Compound  Symmetry  System  Theory  Volume [A^3/atom]  observed
LiMn<sub>2</sub>FeO<sub>4</sub>  No. 31  -  r²SCAN  12  -
KPtBi  No. 198  -  r²SCAN  32  -
RbCl  No. 221  -  r²SCAN  30  RbCl (Fm-3m): volume 35.63 Å³/atom (diffraction)
CuAu<sub>3</sub>S<sub>4</sub>  No. 12  -  r2SCAN+rVV10  20  -
K<sub>3</sub>TaSe<sub>6</sub>  No. 1  -  PBEsol  31  -
BiAuSCl<sub>2</sub>  No. 63  ISPIN = 1  HSE06+D3  23  -
TlAgHgTeSe  No. 62  -  r2SCAN+rVV10  28  -
hexagonal MnFeP  -  -  r²SCAN  11  -
CsFePO<sub>4</sub>  No. 62  -  r2SCAN+rVV10  17  -
LiBiCr2O6  R3  -  r²SCAN  10  -
K<sub>3</sub>Na<sub>2</sub>Lu<sub>7</sub>O<sub>13</sub>  No. 31  -  r2SCANh  14  -
BaPb<sub>2</sub>Cl<sub>6</sub>  No. 164  -  r2SCAN+rVV10  29  -
CoO2H  R-3m  no spin  r²SCAN  8  CoO2H (P63/mmc): volume 7.77 Å³/atom (diffraction)
LiEuF3  P63/m  -  HSE06  12  -
LiCuAl<sub>2</sub>Se<sub>4</sub>  No. 7  -  HSE06  23  -
GdScS<sub>3</sub>  No. 62  -  r2SCAN+rVV10  21  volume 21.24 Å³/atom (diffraction)
Gd<sub>2</sub>ScB<sub>6</sub>  No. 191  -  PBE  12  -
LiFeCoGe  No. 216  -  r²SCAN  12  -
Sr<sub>2</sub>TlIn  No. 225  -  r²SCAN  34  -
BaCaSn  No. 62  -  HSE06  38  -
CsAcHgTe<sub>3</sub>  No. 63  -  r²SCAN  42  -
Cs2BeAs2  C2/c  -  HSEsol  32  -
Cs2Pt3S4  P63/mmc  -  r2SCAN+rVV10  28  Cs2Pt3S4 (Fmmm): volume 26.22 Å³/atom (diffraction)
CrO(OH)  No. 62  -  r2SCAN+U  8  CrO(OH) (Pmn21): volume 7.82 Å³/atom (diffraction)
NaSr<sub>2</sub>OsTc<sub>2</sub>O<sub>9</sub>  No. 12  -  r²SCAN  12  -
inverse perovskite Sr<sub>3</sub>GeO  No. 62  -  r²SCAN  26  volume 25.73 Å³/atom (diffraction)
Sr<sub>3</sub>PBr<sub>3</sub>  No. 221  -  r2SCAN+rVV10  33  -
NO2Br  Cmc21  -  r2SCAN+rVV10  20  -
YBi<sub>2</sub>O<sub>4</sub>Br  No. 123  -  r²SCAN  17  volume 17.10 Å³/atom (diffraction)
HfCoGe  Pnma  no spin  r²SCAN  15  -
MnAlO3(OH)  Pmn21  -  r2SCAN+U  8  -
ZrP<sub>2</sub>S<sub>6</sub>  No. 84  -  r2SCAN+rVV10  24  -